Task: estimate the PBEsol result for NaSrP (space group P-62m).
Answer: cell volume per atom 24.7 Å³ per atom

Q: What does PBE give for Ti2NBr (space group P-6m2)?
A: The cell volume per atom is 13.8 Å³ per atom.

Task: estimate the PBE result for EuGe2-type CaSi2 (space group P-3m1, #164).
Answer: cell volume per atom 21.6 Å³ per atom
When it is measured, the volume is 22.25 Å³/atom (diffraction).

Task: estimate the PBEsol result for SnGeSi (space group Imm2).
Answer: cell volume per atom 25.2 Å³ per atom